Calculated properties

## SnSi5Ge6 (C2), under biaxial strain of -2% in the (010) plane
PBEsol results
volume: 22 Å³/atom

## rhombohedral bismuth ferrite, under an applied pressure of 5 GPa
PET-OMat-S (machine-learned potential) results
volume: 12 Å³/atom
experiment: BiFeO3 (R3c) at ambient pressure: volume 12.36 Å³/atom (296 K, diffraction)

## SnPb4Se5 (R-3m)
PBEsol results
volume: 28 Å³/atom

## Zr2GeSiO8 (I-4)
PBEsol results
volume: 10 Å³/atom

## Ta2ZrC3 (C2/m), C2/m configuration, 44% heteroatomic pairs
PET-MAD-S 1.6 (machine-learned potential) results
volume: 12 Å³/atom

## NbTiGe2 (Amm2), under biaxial strain of +0.75% in the (100) plane
PBEsol results
volume: 16 Å³/atom

## AuLi2Ge (F-43m)
PET-OMat-S (machine-learned potential) results
volume: 15 Å³/atom
experiment: volume 14.68 Å³/atom (diffraction)

## Pb2STe (P4/mmm)
PBEsol results
volume: 30 Å³/atom